Computed values

compound & space group & system & measured & method & remark & result \\
\hline
Lu$_{2}$RhNi & P4/mmm, no. 123 & - & - & DFT-HSE06 & - & bulk modulus B 111 GPa \\
Al$_{5}$P$_{3}$Se$_{3}$ & Pmm2, no. 25 & - & - & HSEsol & - & bulk modulus B 61 GPa \\
magnesium silicide & Fm$\bar{3}$m, no. 225 & +2% equibiaxial strain in (111), other strain components zero & unstrained Mg2Si (Fm-3m): highest zone-centre phonon 266.9 cm⁻¹ (300 K, infrared-active TO mode) & DFT-r2SCAN & without LO-TO splitting & highest Γ-point phonon frequency 280 1/cm \\
InS & Pnnm & +0.5% biaxial strain in the (100) plane & - & DFT-PBEsol & - & lowest zone-center optical phonon frequency (negative if imaginary) 41.16 1/cm; average high-frequency dielectric constant 10.67; mean long-wavelength refractive index 3.267 \\
antimony trioxide & P2$_{1}$/c, no. 14 & - & Sb2O3 (orthorhombic, Pccn): optical gap 3.3 eV & HSE06+D3(BJ) & - & calculated E$_{g}$ (direct) 3.569 eV \\
ZrZnIn$_{2}$ & P4/mmm, no. 123 & at a pressure of 1.5 GPa & - & DFT-r2SCAN & - & V/N 20 Å³ per atom \\
Sr$_{2}$CaSe$_{3}$ & P$\bar{3}$m1, no. 164 & - & - & DFT-PBEsol & - & electron effective mass m* 0.37 m_e \\
D022 TaAl3 & I4/mmm & -1% biaxial strain in the (001) plane & - & DFT-HSE06 & without LO-TO splitting & highest Γ-point phonon frequency 379 1/cm \\
Pd$_{2}$B & P6$_{3}$/mmc, no. 194 & - & - & DFT-HSE06 & doubtful; without LO-TO splitting & highest Γ-point phonon frequency 553 1/cm \\
TlAuI$_{2}$ & C2/m, no. 12 & +1% [001] uniaxial strain & - & SCAN+rVV10 & - & strain energy E$_{s}$ 0.165 meV per atom; uniaxial stress (tension positive) 0.144 GPa \\
WMo$_{3}$S$_{8}$ & P$\bar{6}$m2, no. 187 & - & - & DFT-r2SCAN & doubtful: it includes the strain energy of another functional's geometry & ΔE$_{f}$ -1.0 eV/atom \\
CaInGe & C2/m & - & - & DFT-r2SCAN & - & ρ 5.139 g/cm3; mean nearest-neighbor separation 2.888 angstrom; a-axis lattice constant 11.23 angstrom; cell parameter along the b axis 4.331 angstrom; lattice parameter c 7.345 angstrom; conventional unit-cell parameter β 124.6 ° \\